When unstrained CuGaSe2 (I-42d) is measured, the volume is 21.76 Å³/atom (293 K, diffraction).
Task: estimate the MACE-MPA-0 (machine-learned potential) result for chalcopyrite copper gallium diselenide (+1.2% biaxial strain parallel to (001)).
Answer: volume 22.9 Å^3/atom

Task: estimate the DFT-LDA result for Pb$_4$SiC$_3$ (P3m1) (external pressure of 6 GPa).
Answer: volume 17.6 Å^3/atom

Task: estimate the MACE-MPA-0 (machine-learned potential) result for AgSbTi$_2$O$_6$ (R3) (-2.25% biaxial strain parallel to (0001)) (remark: doubtful: it relaxed to a cell whose proportions differ from the given one's by over 8%).
Answer: volume 14.4 Å^3/atom

Task: estimate the MACE-MPA-0+D3(BJ) (machine-learned potential) result for GaAl3O6 (R-3) (-2% biaxial strain in the (0001) plane).
Answer: volume 9.2 Å^3/atom